Calculated properties

Crystal & Space group & Case & Theory & Calculated Eg^dir [eV] & lab value \\
\hline
ZnPS3 & C2/m & freestanding sheet, 2 layers & PBEsol+D3 & 2.481 & - \\
anatase-type ZrO2 & I41/amd & (001) surface, 10.8 Å film & HSE06@PBE & 5.229 & bulk ZrO2 (monoclinic, P21/c): smallest direct gap 5.3 eV (electron energy loss spectroscopy) \\
WMoSe4 & Pmmn & sheet, 1 layer & HSE06@PBE & 2.061 & bulk WMoSe4 (alloy, P63/mmc): smallest direct gap 1.56 eV (optical absorption at room temperature) \\
alpha-KHF2 & - & (100) surface plane, 8.4 Å film & PBE0@PBE & 9.672 & - \\
InBr (indium bromide) & Cmcm & freestanding sheet, 3 layers & PBE0@PBE & 2.734 & bulk InBr (Cmcm): smallest direct gap 2.33 eV (2 K, polarised reflection) \\
wurtzite MgSe & P63mc & (11-20) surface plane, 8.4 Å film & PBEsol & 2.833 & bulk MgSe (zinc blende, F-43m): band gap 4.05 eV (300 K) \\
B1 MgO & - & (110) surface plane, 4.5 Å film & WC & 1.290 & bulk MgO (Fm-3m): band gap 7.8 eV (direct) \\
YBiSSe2 & R3m & freestanding sheet, 2 layers & HSE06@PBE & 1.336 & - \\